Computed values

With EAM (force field), we obtain for WAu<sub>4</sub> (I4/m) (uniaxial [100] strain of -2%) an average volume per atom of 17.3 A^3/atom.

With PBEsol, we obtain for orthorhombic dimolybdenum carbide (biaxially strained by +1% in the (100) plane) an average volume per atom of 12.3 A^3/atom.

In the lab, unstrained CuFeO2 (R-3m) shows a volume of 11.41 Å³/atom (diffraction). With MACE-MPA-0 (machine-learned potential), we obtain for cuprous ferrite (CuFeO<sub>2</sub>) (C2/m) (biaxially strained by +2.4% in the (001) plane) (remark: doubtful) an average volume per atom of 12.2 A^3/atom.

With r2SCAN+rVV10, we obtain for ordered Hg<sub>0.6</sub>Cd<sub>0.4</sub>S (R3m) an average volume per atom of 23.8 A^3/atom.

Calculations on Y3GaSe4S2 (P1) (+1.2% biaxial strain in the (001) plane) with PET-OMat-S (machine-learned potential) yield an average volume per atom of 25.6 A^3/atom.

Calculations on ordered Hg<sub>0.25</sub>Zn<sub>0.75</sub>Se<sub>0.5</sub>Te<sub>0.5</sub> (R3m) with MACE-MPA-0 (machine-learned potential) yield an average volume per atom of 28.4 A^3/atom.

With PET-OMat-S (machine-learned potential), we obtain for FeRh7 (I4/mmm) an average volume per atom of 13.6 A^3/atom.

Calculations on C<sub>6</sub>N<sub>6</sub>O<sub>3</sub> (P2<sub>1</sub>) (at a pressure of 2 GPa) with r2SCAN+D3(BJ) yield an average volume per atom of 11.4 A^3/atom.

Calculations on RbKNaAs (P6<sub>3</sub>mc) with rSCAN yield an average volume per atom of 34.3 A^3/atom.

Calculations on chalcopyrite CdSnP2 (I-42d) with PET-OMat-S (machine-learned potential) yield an average volume per atom of 26.2 A^3/atom.

Measurements on C6H6N2OS2 (P21) at ambient pressure find a volume of 11.79 Å³/atom (203 K, diffraction). Calculations on C6H6N2OS2 (P21) (at 1 GPa) with r2SCAN+D3(BJ)-ATM yield an average volume per atom of 10.6 A^3/atom.

Calculations on ScZr<sub>4</sub>TiPb<sub>4</sub> (P4/m) with PET-OMat-S (machine-learned potential) yield an average volume per atom of 23.8 A^3/atom.

Calculations on Cs2LiCoF6 (P-3m1) with PBEsol yield an average volume per atom of 16.5 A^3/atom.

Calculations on CoSn (Pm-3m) with LDA yield an average volume per atom of 14.6 A^3/atom.

Calculations on LiCd<sub>2</sub>GaTe<sub>4</sub> (I-4) with r²SCAN yield an average volume per atom of 32.2 A^3/atom.

With r²SCAN, we obtain for Zr<sub>3</sub>NiLiCuAl<sub>3</sub> (P-62c) an average volume per atom of 16.6 A^3/atom.

Calculations on HfTi<sub>2</sub>Cu<sub>4</sub>Si<sub>4</sub> (Imm2) (biaxially strained by +0.5% in the (010) plane) with r²SCAN yield an average volume per atom of 14.0 A^3/atom.

Calculations on Pb<sub>2</sub>SnS<sub>3</sub> (Pmmn) (biaxially strained by +0.5% in the (001) plane) with PBEsol yield an average volume per atom of 25.3 A^3/atom.

As measured, unstrained SnO2 (P42/mnm) has a volume of 11.97 Å³/atom (diffraction). With HISS, we obtain for rutile stannic oxide (P4<sub>2</sub>/mnm) (uniaxial [110] strain of +0.8%) an average volume per atom of 11.8 A^3/atom.

Experiment gives C13H6S12 (P-1) at ambient pressure a volume of 15.35 Å³/atom (150 K, diffraction). Calculations on C13H6S12 (P-1) (at 0.5 GPa) with r2SCAN+D3(BJ) yield an average volume per atom of 14.4 A^3/atom.

Experimentally, unstrained RhSn2 (I4/mcm) has a volume of 19.25 Å³/atom (diffraction). With PBEsol, we obtain for RhSn<sub>2</sub> (I4/mcm) (biaxially strained by +2% in the (001) plane) an average volume per atom of 19.9 A^3/atom.

With MS-PBEl, we obtain for ordered LaPd<sub>2</sub>Ga<sub>0.5</sub>Al<sub>1.5</sub> (P-4m2) (uniaxial [001] strain of -2.4%) an average volume per atom of 19.6 A^3/atom.

With PET-OMat-S (machine-learned potential), we obtain for PdPtSi<sub>2</sub> (P4mm) an average volume per atom of 14.7 A^3/atom.

As measured, Pd2Si (P-62m) has a volume of 13.94 Å³/atom (diffraction). Calculations on hexagonal palladium silicide with PBEsol yield an average volume per atom of 13.9 A^3/atom.